Simulation summary

Task: estimate the hybrid DFT (HSE06) result for Mg2Cd5STe6 (R3m) (biaxially strained by -1.2% in the (0001) plane).
Answer: atomic volume 32.8 Å³/atom

Task: estimate the hybrid DFT (HSE06) result for Cu2ZnSiS4 (Pc) (-1% uniaxial strain along [100]).
Answer: atomic volume 18.3 Å³/atom
As measured, unstrained Cu2ZnSiS4 (Pmn21) has a volume of 18.26 Å³/atom (296 K, diffraction).

Task: estimate the r2SCAN+rVV10 result for BaMnGe (P4/nmm) (remark: doubtful: this method may have relaxed the cell to another structure than the given one).
Answer: atomic volume 31.2 Å³/atom
When it is measured, the volume is 26.93 Å³/atom (diffraction).

Q: What does hybrid DFT (HSE06) give for LaPtGe3 (I4mm) (under uniaxial strain of +1.5% in the [001] direction)?
A: The atomic volume is 20.3 Å³/atom.

Q: What does hybrid DFT (HSE06) give for LiYNiSi (F-43m)?
A: The atomic volume is 14.9 Å³/atom.

Task: estimate the HISS+SOC result for HfNbMo2 (P4/mmm).
Answer: atomic volume 17.3 Å³/atom

Q: What does MACE-MPA-0+D3(BJ) (machine-learned potential) give for KZnP (P-6m2)?
A: The atomic volume is 24.0 Å³/atom.
As measured, KZnP (P63/mmc) has a volume of 24.48 Å³/atom (diffraction).

Task: estimate the MS1 result for NaAg3HfSe4 (P-43m).
Answer: atomic volume 27.6 Å³/atom

Q: What does DFT (r2SCAN) give for ilmenite-type ZnTiO3 (R-3)?
A: The atomic volume is 10.3 Å³/atom.

Q: What does DFT (LDA) give for NbRhCu4 (F-43m) (3 GPa)?
A: The atomic volume is 12.0 Å³/atom.

Q: What does hybrid DFT (HSE06) give for MoPt2Au2 (P-3m1)?
A: The atomic volume is 16.1 Å³/atom.

Task: estimate the r2SCAN+SOC result for Tl2MgGeS4 (I-42m).
Answer: atomic volume 24.5 Å³/atom